r2SCAN+rVV10 run on Al₂InGaS₆ (No. 146) finished: direction-averaged hole mass mh (harmonic mean) = 0.671 mₑ
vdW-DF-cx run on ordered Ge₀.₅Si₂.₅N₄ (No. 6) finished: direction-averaged hole mass mh (harmonic mean) = 1.056 mₑ
AM05 run on CdZn₃S₂Te₂ (No. 35), +1.5% uniaxial strain along [001] finished: direction-averaged hole mass mh (harmonic mean) = 0.226 mₑ, strain energy Es = 0.627 meV per atom, uniaxial stress σ (positive in tension) = 0.641 GPa
PBEsol+D3(BJ) run on ordered SnS₀.₇₅Se₁.₂₅ (No. 8), +2% biaxial strain in the (100) plane, other dimensions held (remark: doubtful) finished: direction-averaged hole mass mh (harmonic mean) = 0.793 mₑ
PBE+D3(BJ) run on Ga₃Al₃As₅Sb (No. 8), +2% biaxial strain in the (001) plane finished: direction-averaged hole mass mh (harmonic mean) = 0.118 mₑ, strain energy Es = 8.394 meV per atom, mean biaxial stress (tension positive) = 2.760 GPa
DFT (LDA) run on In₂GaAl₂As₅ (No. 44) finished: direction-averaged hole mass mh (harmonic mean) = 0.100 mₑ
revPBE run on Ge₃SSeTe (No. 44) (remark: doubtful: the gap is so narrow that the bands may be inverted) finished: direction-averaged hole mass mh (harmonic mean) = 0.132 mₑ
DFT-PBEsol run on ordered In₀.₅Al₀.₅Sb (No. 115), +1.6% uniaxial strain along [001] finished: direction-averaged hole mass mh (harmonic mean) = 0.080 mₑ, strain energy Es = 0.991 meV per atom, uniaxial stress σ (positive in tension) = 0.734 GPa
mBJ run on HfZr2TiO8 (I-42m), +3% uniaxial strain along [100] finished: direction-averaged hole mass mh (harmonic mean) = 1.984 mₑ
AM05 run on n = 2 Ruddlesden–Popper Sr₃Ti₂O₇, +1% biaxial strain in the (001) plane finished: direction-averaged hole mass mh (harmonic mean) = 1.415 mₑ
PBE+D3(BJ) run on CdCl2-type NiCl₂, -3% biaxial strain in the (0001) plane, other dimensions held finished: direction-averaged hole mass mh (harmonic mean) = 1.150 mₑ, largest atomic spin magnetic moment = 1.429 Bohr magnetons, strain energy Es = 15.82 meV per atom, mean biaxial stress (tension positive) = -4.282 GPa; vs experimental value: unstrained NiCl2 (R-3m): ordered moment = 2.11 μB (for Ni)
DFT-PBEsol run on NaBiHfTiO6 (F-43m) (remark: doubtful) finished: direction-averaged hole mass mh (harmonic mean) = 1.601 mₑ
GLLB-SC run on BAl₃As₄ (No. 38), +3% biaxial strain in the (100) plane, other dimensions held finished: direction-averaged hole mass mh (harmonic mean) = 0.178 mₑ
DFT-PBEsol run on Y2CdSe4 (P3m1), at 1 GPa finished: direction-averaged hole mass mh (harmonic mean) = 1.480 mₑ
DFT-PBE run on spinel MnGa₂O₄ (remark: not the ground state; doubtful) finished: direction-averaged hole mass mh (harmonic mean) = 0.910 mₑ
rVV10 run on GeBiSb₃S₇ (No. 156) finished: direction-averaged hole mass mh (harmonic mean) = 0.390 mₑ